* ditungsten boride (W<sub>2</sub>B) (I4/mcm, tetragonal), under biaxial strain of +0.75% in the (110) plane: OFR2 mean atomic volume 12.3 Å^3/atom [experiment: unstrained W2B (I4/mcm): volume 12.26 Å³/atom (diffraction)]
* CsKLi<sub>2</sub>ZrSe<sub>4</sub> (P2, monoclinic), uniaxially strained by -3% along [100]: DFT-PBEsol strain energy per atom 2.649 meV per atom, uniaxial stress (+ tensile, − compressive) -0.968 GPa
* Sc<sub>4</sub>CSe<sub>3</sub> (Cmmm, orthorhombic): DFT-r2SCAN mean atomic volume 18.5 Å^3/atom
* In<sub>3</sub>AlGa<sub>2</sub>Sb<sub>6</sub> (P31m, trigonal): PET-MAD-S 1.6 (machine-learned potential) mean atomic volume 32.0 Å^3/atom
* Y<sub>2</sub>NiZnC (P4/mmm, tetragonal): DFT-r2SCAN electron-phonon resistivity at 300 K 34.9 μΩ-cm
* Sc2MnAgC (P4/mmm): DFT (LDA) N(E) within ~0.4 eV of E<sub>F</sub> 0.808 states/eV per atom, maximum local spin moment 2.267 μ_B
* CuHg2GaSe3S (Cm): vdW-DF-cx (remark: doubtful: it includes the strain energy of another functional's geometry) ΔE<sub>f</sub> -0.30 eV/atom
* Mg<sub>3</sub>La<sub>3</sub>Sc<sub>3</sub>Cd<sub>2</sub>In (Imm2, orthorhombic): MACE-MPA-0 (machine-learned potential) ΔE<sub>f</sub> -0.21 eV/atom
* Hg<sub>2</sub>Mg<sub>2</sub>STe<sub>2</sub>Se (Amm2, orthorhombic): DFT-PBEsol (remark: without LO-TO splitting) highest-frequency Γ mode without LO–TO splitting 314 cm⁻¹
* ZrTi<sub>2</sub>CuN (P4/mmm, tetragonal): PET-OMAD-S (machine-learned potential) (remark: without LO-TO splitting) highest-frequency Γ mode without LO–TO splitting 699 cm⁻¹
* Hf<sub>2</sub>TiN (Cmmm, orthorhombic): MACE-MPA-0 (machine-learned potential) (remark: without LO-TO splitting) highest-frequency Γ mode without LO–TO splitting 466 cm⁻¹
* TaPt<sub>2</sub>S<sub>3</sub>Se<sub>3</sub> (Cm, monoclinic): LDA (VWN) N(E) within ~0.4 eV of E<sub>F</sub> 0.427 states/eV per atom
* MgAl<sub>2</sub>TiO<sub>6</sub> (R3, rhombohedral), uniaxially strained by -3.6% along [0001]: DFT-HSE06 average transverse strain 0.729 %
* Ni3In (P63/mmc), -2.4% uniaxial strain along [1-100], other dimensions held: WC net magnetic moment μ 0.12 μB/atom
* double perovskite Ba<sub>2</sub>ScSbO<sub>6</sub>: DFT-PBEsol ΔE<sub>f</sub> -2.83 eV/atom
* Sr2HfO4 (Pbam), +3% biaxial strain in the (001) plane: DFT-r2SCAN (remark: without LO-TO splitting) highest-frequency Γ mode without LO–TO splitting 612 cm⁻¹